{"formula": "Br2Cl4K2Os", "sg": "Imm2", "case": "under 1.5 GPa", "xc": "GGA-PBEsol", "distance from Os to its farthest first-shell neighbor [Å]": 2.452, "volume change [%]": -6.988}
{"formula": "CuF6Pb", "sg": "P-1", "case": "under +0.75% shear between [001] and [100]", "xc": "MACE-MPA-0+D3(BJ) (machine-learned potential)", "strain energy E_s [meV per atom]": 0.111, "shear stress σ_s [GPa]": 0.323}
{"formula": "CoCu2Se4Sn", "sg": "Fmm2", "case": "under +2.25% shear between [100] and [010]", "xc": "LDA", "density of states within about 0.4 eV of the Fermi energy [states/eV per atom]": 0.603, "maximum spin magnetic moment on a single atom [Bohr magnetons]": 1.261, "strain energy E_s [meV per atom]": 0.341, "shear stress σ_s [GPa]": 0.233}
{"formula": "Li2NiW2O8", "sg": "P-1", "xc": "LDA+U", "maximum spin magnetic moment on a single atom [Bohr magnetons]": 1.773, "measured": "ordered moment = 1.8 μB (for Ni, at 1.5 K, by neutron diffraction, on a powder)"}
{"formula": "W3MoSe6Te2", "sg": "Pmm2", "case": "-2% uniaxial strain along [001]", "xc": "PBE+D3(BJ)", "strain energy E_s [meV per atom]": 4.684, "applied uniaxial stress (σ > 0 for tension) [GPa]": -3.566}
{"formula": "PtS2Se2Sn", "case": "2D sheet, in-plane uniaxial ε = +1%, ⊥ shortest lattice translation", "xc": "GGA-PBEsol", "electron effective mass [m_e]": 0.46}
{"formula": "ordered Ta0.75Nb0.25C", "sg": "R-3m", "case": "(0001) in-plane biaxial strain of +3%", "xc": "LDA", "density of states within about 0.2 eV of the Fermi energy [states/eV per atom]": 0.348, "mean in-plane normal stress in the tension-positive convention [GPa]": 17.39}
{"formula": "Pb4FeRuTa2O12", "sg": "I4/mmm", "case": "-3% uniaxial strain along [100], other dimensions held", "xc": "GGA-PBEsol", "net spin moment [Bohr magnetons per atom]": 0.30}
{"formula": "Br4Cs6O", "sg": "R-3c", "xc": "PBE0", "theoretical energy gap [eV]": 3.82}
{"formula": "BiCuOSe", "sg": "P4/nmm", "xc": "PET-OMat-S+D3(BJ) (machine-learned potential)", "frequency of the lowest Γ-point optical mode (negative values denote imaginary frequencies) [cm⁻¹]": 57.27}
{"formula": "Mo4S2SeTe5", "sg": "P3m1", "case": "under uniaxial strain of +2% in the [11-20] direction, other dimensions fixed", "xc": "rev-vdW-DF2", "strain energy E_s [meV per atom]": 3.619, "applied uniaxial stress (σ > 0 for tension) [GPa]": 2.701}
{"formula": "SrFBr", "sg": "P4/nmm", "case": "on the lattice of SrFCl", "xc": "GGA-PBEsol", "electron effective mass [m_e]": 0.46}
{"formula": "Hf3ZrN4", "sg": "Cmmm", "xc": "GGA-PBEsol", "density of states within about 0.2 eV of the Fermi energy [states/eV per atom]": 0.319, "modulus of rigidity (Hill average) [GPa]": 163.1, "VRH-averaged elastic modulus E [GPa]": 409.7, "Poisson's ratio ν_H in the Hill approximation": 0.256, "polycrystalline P-wave velocity [km/s]": 6.355, "transverse acoustic velocity v_T in polycrystalline form [km/s]": 3.639}
{"formula": "NbPtSe4", "sg": "P2/m", "xc": "rVV10", "a [Å]": 5.877, "b-axis length [Å]": 3.716, "c [Å]": 6.424, "ρ_calc [g/cm³]": 7.149, "average nearest-neighbour interatomic distance [Å]": 2.605, "conventional unit cell angle β [°]": 90.42}
{"formula": "LaNaO6Ti2", "sg": "P4/mmm", "xc": "GGA-PBEsol", "bulk modulus K [GPa]": 193}
{"formula": "Cd2LaN4Ta", "sg": "I-4m2", "xc": "MACE-MPA-0 (machine-learned potential)", "frequency of the lowest Γ-point optical mode (negative values denote imaginary frequencies) [cm⁻¹]": -230.9}
{"formula": "Al2TaNbO8", "sg": "Cm", "case": "+1% biaxial strain in the (010) plane", "xc": "GGA-PBE", "a [Å]": 12.38, "b-axis length [Å]": 3.776, "c [Å]": 6.589, "ρ_calc [g/cm³]": 5.159, "average nearest-neighbour interatomic distance [Å]": 1.882, "minimum first-shell distance around O [Å]": 1.805}
{"formula": "ordered Rb0.5Li0.5S", "sg": "P3m1", "xc": "PET-OMat-S (machine-learned potential)", "heat of formation [eV per atom]": -0.73}
{"formula": "AlB3N4", "sg": "Amm2", "case": "under 2 GPa", "xc": "GFN1-xTB (tight binding)", "electron effective mass [m_e]": 1.18}
{"formula": "NaO2SV", "sg": "P4/mmm", "case": "at the lattice parameters of NaTaO2S", "xc": "WC", "net spin moment [Bohr magnetons per atom]": 0.00}
{"formula": "Ga2Ni2SrZr", "sg": "Imm2", "case": "under 0.5 GPa", "xc": "GGA-PBE", "a [Å]": 3.877, "b-axis length [Å]": 8.060, "c [Å]": 7.335, "ρ_calc [g/cm³]": 6.312, "average nearest-neighbour interatomic distance [Å]": 2.589, "avg. NN distance at the Ni site (2 neighbors) [Å]": 2.470}
{"formula": "MnNbP2", "sg": "P-3m1", "xc": "PW91", "remark": "doubtful: it includes the strain energy of another functional's geometry", "heat of formation [eV per atom]": -0.73}
{"formula": "O5Ta2", "sg": "Cmmm", "xc": "HSE03", "theoretical energy gap [eV]": 3.41, "measured": "O5Ta2 (phase not stated): band gap = 3.9 eV"}
{"formula": "TaNi", "sg": "Pm-3m", "case": "on the lattice of TaRu", "xc": "r²SCAN", "remark": "doubtful", "bulk modulus K [GPa]": 145}